DFT results

Q: What does DFT-PBE give for α-Sn (001) (13.1 Å slab, dangling bonds saturated with H)?
A: The valence band maximum below the vacuum level is 4.58 eV.

Q: What does WC give for a neutral Te vacancy (V_Te) in a sheet of ordered PtS0.5Te0.5 (supercell of 36 atoms) (remark: doubtful)?
A: The work function Φ is 4.47 eV.

Q: What does DFT-PBE give for W on the Zr site (W_Zr) in ordered Zr0.5Ti0.5N [R-3m] (doped with 25% tungsten)?
A: The density of states within about 0.4 eV of the Fermi energy is 0.413 states/eV per atom.

Task: estimate the DFT-PBEsol result for Cd substituting for Al in MgCuAl2 [Cmcm] (1 in 16).
Answer: substitutional energy 0.43 eV

Task: estimate the DFT-PBE result for Ca2ZrTiO6 [C2/m] (remark: doubtful).
Answer: directional harmonic mean hole mass ⟨1/mh*⟩⁻¹ 2.192 m_e

Task: estimate the DFT (r2SCAN) result for Zn on the Ga site (Zn_Ga) in wurtzite GaP (doped with 25% zinc).
Answer: calculated maximum gap around the Fermi energy 1.278 eV and calculated energy separation between the highest filled and lowest empty states 0.000 eV
In experiments on GaP (P63mc), the band gap is 2.19 eV (nanostructure, film, 10 K, photoluminescence excitation).

Q: What does rev-vdW-DF2 give for a free-standing 2D crystal of Cd3Br4Cl2 [P-1] (layer count 1)?
A: The average electron effective mass is 0.39 m_e.

Task: estimate the r2SCAN+D4 result for In4GaBP3As3 [Cm] (remark: doubtful: it includes the strain energy of another functional's geometry).
Answer: formation energy from the elements -0.25 eV/atom

Q: What does LAK give for Pt2Pd2GeSn [Pmmm]?
A: The density of states within about 0.4 eV of the Fermi energy is 0.291 states/eV per atom.

Q: What does PBEsol+D3 give for theta-Al2O3 (001) (11.0 Å thick)?
A: The EA is 4.06 eV.
When Al2O3 (amorphous) is measured, the electron affinity is 3 eV.

Task: estimate the DFT (LDA) result for IrSbS (100) [Pmn21] (3.8 Å thick).
Answer: average nearest-neighbor distance ⟨dNN⟩ 2.361 Å, vertical distance between the film's topmost and bottommost nuclei 2.795 Å and minimum interatomic distance 2.250 Å

Q: What does DFT (r2SCAN) give for ordered GaP0.5As0.5 [Pm]?
A: The formation energy from the elements is -0.49 eV/atom.

Q: What does DFT (LDA) give for a neutral V vacancy in MoVS4 [P-6m2] (24-atom cell)?
A: The density of states within about 0.4 eV of the Fermi energy is 0.303 states/eV per atom.

Q: What does DFT (LDA) give for a free-standing 2D crystal of HfPtSe4 [C2/m] (thickness of 2 layers)?
A: The EA is 5.13 eV.

Task: estimate the DFT-PBE result for a neutral Si vacancy (V_Si) (site 1 of 7) in ordered Ge0.3Si0.7 [Cm] (30-site supercell, μ_Si at the Si-rich limit).
Answer: formation enthalpy 3.42 eV

Q: What does r2SCAN+D3(BJ) give for ThSe3 [P21/m]?
A: The nearest-neighbor distance averaged over Se atoms is 2.572 Å.

Task: estimate the PET-OMat-S (machine-learned potential) result for neutral Ti on the P site (Ti_P) in TiPBr [P3m1] (27-atom supercell, elemental reference states) (remark: doubtful: it includes the strain energy of another functional's geometry).
Answer: formation enthalpy 1.23 eV

Task: estimate the optB88-vdW result for SiGe2N4 (010) [P21/m] (4.5 Å thick).
Answer: calculated smallest direct gap 0.603 eV

Task: estimate the DFT-PBEsol result for neutral P on the As site (P_As) in In2Ga2P3As [R3m] (supercell of 32 atoms).
Answer: calculated maximum gap around the Fermi energy 0.286 eV and calculated energy separation between the highest filled and lowest empty states 0.286 eV

Q: What does DFT-PBEsol give for Ba2PCl (11-20) [R-3m] (6.9 Å thick)?
A: The surface energy γ is 0.68 J/m2.

Task: estimate the revPBE result for Cd5ZnO6 [C2/m].
Answer: V/N 13.4 Å3/atom

Task: estimate the WC result for BaCaMg8Y2 [P3m1].
Answer: calculated band gap 0.00 eV

Q: What does DFT (LDA) give for PbGe3STe2Se [Pm]?
A: The calculated band gap is 0.29 eV.

Task: estimate the MACE-MPA-0 (machine-learned potential) result for a neutral Zn vacancy (V_Zn) (site 1 of 2) in ordered Mg0.4Zn0.6O [Imm2] (30-atom supercell, elemental reference states).
Answer: formation enthalpy 4.53 eV